tetragonal Cu3Sc2Ca (P4/mmm, no. 123); vdW-DF; DOS near EF (about ±0.2 eV): 0.832 states/eV per atom
rhombohedral ordered In0.2Ga0.8As0.2Sb0.8 (R3m, no. 160); OFR2; DOS near EF (about ±0.2 eV): 0.037 states/eV per atom
BiOF (P63mc); r2SCAN+D3(BJ)-ATM (remark: without LO-TO splitting); highest optical phonon frequency at Γ: 440 cm-1
cubic CuAuCa2 (Fm-3m, no. 225); SCAN; V/N: 22.4 Å^3/atom
tetragonal HfBaN2 (I-42d, no. 122); GLLB-SC; hole effective mass mh* harmonically averaged over directions: 0.897 m_0
Ti10PbSi (C2/m); HSE06; E_form: -0.15 eV per atom
monoclinic BiAuSr2O6 (C2/m, no. 12); MACE-MPA-0+D3(BJ) (machine-learned potential); minimum optical phonon frequency ω_min at the Γ point (imaginary modes negative): 73.24 cm-1
orthorhombic Cu3Ru (Cmmm, no. 65); r2SCAN (remark: without LO-TO splitting); highest optical phonon frequency at Γ: 268 cm-1
rhombohedral SnTi2PbO6 (R3m, no. 160); PBEsol; density ρ: 6.957 g cm⁻³; average nearest-neighbor distance: 1.961 Å; lattice constant a: 5.559 Å; c-axis lattice parameter: 13.85 Å; mean bond length between the Ti site and its 6 nearest neighbours: 1.994 Å
hexagonal MoMgN2 (P63/mmc, no. 194), ε_biax = +3% in the (10-10) plane; HSE06; V/N: 10.0 Å^3/atom; vs experimental value: unstrained MoMgN2 (P63/mmc): volume = 9.68 Å³/atom (298 K, diffraction)
rhombohedral Al3ScMg2O8 (R-3m, no. 166); HSE06 (remark: doubtful: it includes the strain energy of another functional's geometry); alloy formation enthalpy from the Fd-3m parent compounds MgAl2O4 and MgSc2O4: 39.52 meV atom⁻¹
tetragonal Pt2IrMo3 (P4/mmm, no. 123); PBEsol; ρλ product along [001]: 17.90 10⁻¹⁶ Ω m²
orthorhombic ordered Ga0.2Al0.8P (Imm2, no. 44); HSE06; theoretical band gap: 2.28 eV
rhombohedral InSbGeTe4 (R3m, no. 160); r2SCAN+rVV10 (remark: without LO-TO splitting); highest optical phonon frequency at Γ: 173 cm-1
Zn4SSe3 (Cm); PBE0; theoretical Eg (direct): 3.176 eV
Ti3P4 (Pnma); HSE06; V/N: 15.9 Å^3/atom
tetragonal CdAu2SiSe4 (I-42m, no. 121); r2SCAN; minimum optical phonon frequency ω_min at the Γ point (imaginary modes negative): -33.47 cm-1
tetragonal Ag3Zr2 (P4/nmm, no. 129), ε_biax = -2% in the (100) plane; HSE06; theoretical band gap: 0.00 eV
tetragonal In3AuAs2Te2 (P-4m2, no. 115); PBEsol; minimum optical phonon frequency ω_min at the Γ point (imaginary modes negative): 19.42 cm-1
AuPd2Sn (P4/mmm), on the lattice of AuAg2Sn; PBEsol+DMFT; theoretical band gap: 0.00 eV
IrPt3 (Pm-3m), on the lattice of IrRh3; PBEsol; DOS near EF (about ±0.2 eV): 1.297 states/eV per atom; direction-averaged Drude plasma frequency: 8.993 eV; direction-averaged resistivity scaling figure of merit (ρ0λ): 3.765 10⁻¹⁶ Ω m²
Zn2SSe (I-42d), +1% biaxial strain in the (110) plane; r2SCAN; E(ε) − E(0): 1.777 meV atom⁻¹; average in-plane stress (tensile positive): 1.339 GPa
hexagonal ordered Rb2NaAs0.5P0.5 (P-6m2, no. 187), at the lattice parameters of K4Na2AsP; PET-OMat-S+D3(BJ) (machine-learned potential) (remark: without LO-TO splitting); highest optical phonon frequency at Γ: 187 cm-1
tetragonal FePdOTe (P4/nmm, no. 129), P = 3 GPa; PBEsol; total magnetic moment per atom: 0.75 μB/atom